First-principles data

crystal	symmetry	case	method	remark	result	experiment
CdZn2Te3	P6_3mc	-	Stillinger-Weber (force field)	-	bulk modulus 50 GPa	-
LaScO3 (lanthanum scandate)	P6_3/mmc	+3% [0001] uniaxial strain	HSE	-	computed smallest direct gap 4.948 eV	unstrained LaScO3 (Pnma): band gap 6.0 eV (onset of optical conductivity)
GeSi2O6	C222	-0.8% biaxial strain in the (010) plane	rigid-ion Morse (force field)	-	energy relative to the unstrained cell 1.098 meV/atom; mean in-plane stress, positive in tension -1.475 GPa	-
TiNbSi2	P4/mmm	-	DFT-LDA	-	volume 16.0 Å³ per atom	-
ZrTa4C5	R-3m	at 5 GPa	GGA-PBE	-	density of states within about 0.2 eV of the Fermi level 0.277 states/eV per atom	-
Tl4AsF	R-3m	under uniaxial strain of +3% in the [11-20] direction, other dimensions fixed	GGA-PBEsol	doubtful	density of states within about 0.2 eV of the Fermi level 0.387 states/eV per atom	-
Ba2SrTi3O9	Amm2	-2.25% [100] uniaxial strain	r²SCAN	-	energy relative to the unstrained cell 4.909 meV/atom; uniaxial stress, positive in tension -5.448 GPa	-
HfTiTa2O8	C222	-	r²SCAN	doubtful: it includes the strain energy of another functional's geometry	energy of formation -3.17 eV per atom	-
ordered NbS1.75Se0.25	Cm	-	PBE+D3(BJ)	-	mean distance from the Nb site to its 6 nearest neighbours 2.482 Å	-
Ir2ZnB2	I4/mmm	-3.6% biaxial strain parallel to (001)	WC	-	volume 10.8 Å³ per atom	unstrained Ir2ZnB2 (I4/mmm): volume 11.08 Å³/atom (diffraction)
WAsBr	-	sheet	rev-vdW-DF2	doubtful	ionization potential 5.84 eV	-
SiGe7	P-43m	-	HSE	-	computed band gap 0.74 eV	-
Pb5Sn2S5Se2	R3m	+1.5% biaxial strain in the (10-10) plane	GGA-PBE	-	lattice constant c 74.13 Å; density 6.797 g/cm³; mean distance to the nearest neighbour 2.989 Å; shortest distance from S to its first shell of neighbours 2.902 Å; longest distance from S to its first shell of neighbours 3.044 Å; strain normal to the (10-10) plane -1.268 %	-
ScGaN2	R-3m	-	GGA-PBEsol	-	volume 10.3 Å³ per atom	-
ZrTiSi4	F222	-	optB88-vdW	doubtful: it includes the strain energy of another functional's geometry	energy of formation -0.42 eV per atom	-
NiV2O6 (nickel metavanadate)	-	two-dimensional (2D) nanosheet, both in-plane lattice constants changed by +1.5%	GGA-PBEsol	-	electron affinity 5.33 eV	-
4H-silicon carbide	-	-	AM05	-	volume 10.3 Å³ per atom	SiC (R3m): volume 10.33 Å³/atom (diffraction)
A-type Y2O3	P-3m1	+3% biaxial strain in the (11-20) plane	MACE-MPA-0 (machine-learned potential)	-	energy relative to the unstrained cell 14.11 meV/atom; mean in-plane stress, positive in tension 5.361 GPa	-
Mn2Fe2CoNi3	P4mm	5 GPa	WC	doubtful	net moment 0.93 μB per atom	-
GdRh2	Fd-3m	-	PET-OMat-S (machine-learned potential)	-	volume 18.1 Å³ per atom	-
MoSeTe	-	two-dimensional (2D) nanosheet, both in-plane lattice constants changed by +1.2%	HSEsol	-	computed smallest direct gap 1.812 eV	-
Cu3GeO4	C2/m	keeping the Sn3GeO4 lattice	rev-vdW-DF2	-	density of states within about 0.4 eV of the Fermi level 0.396 states/eV per atom	-
double perovskite strontium magnesium tungstate	I4/m	biaxially strained by +2% in the (001) plane, cell otherwise fixed	GGA-PBE	-	mean distance to the nearest neighbour 2.100 Å; shortest distance from W to its first shell of neighbours 1.938 Å; longest distance from W to its first shell of neighbours 1.949 Å	-
LaTiO3 (lanthanum titanium trioxide)	P3m1	keeping the LaLuO3 lattice	GGA-PBEsol	-	mean distance to the nearest neighbour 2.161 Å; mean distance from the Ti site to its 4 nearest neighbours 2.092 Å	-